{"formula": "MoPt2-type VNi2", "case": "(100) slab, 7.5-Å-thick slab", "xc": "r²SCAN", "vacuum work function [eV]": 4.41}
{"formula": "B1 indium nitride", "case": "neutral In vacancy defect, periodic cell with 32 atoms", "xc": "PW91", "remark": "doubtful", "N(E) within ~0.4 eV of EF [states/eV per atom]": 0.380}
{"formula": "TiTa2NbAl12", "sg": "Pmmm", "case": "neutral Al vacancy defect (site 5 of 6), periodic cell with 32 atoms", "xc": "SCAN", "N(E) within ~0.4 eV of EF [states/eV per atom]": 0.364}
{"formula": "Cd5SeTe4", "sg": "Cm", "observed": "Cd5SeTe4 (alloy, F-43m): band gap = 1.43 eV (photoluminescence)", "xc": "GGA-PBE", "calculated VBM–CBM gap [eV]": 0.44}